## ZnTe [F-43m], (110) surface, 6.4 Å film
PBEsol results
IP: 5.21 eV
experiment: ionisation energy 5.76 eV ((110) face)

## AgBi₂S₃Br (010) surface [P2₁/m], 8.0 Å thick film
PBE+D3(BJ) results
IP: 5.24 eV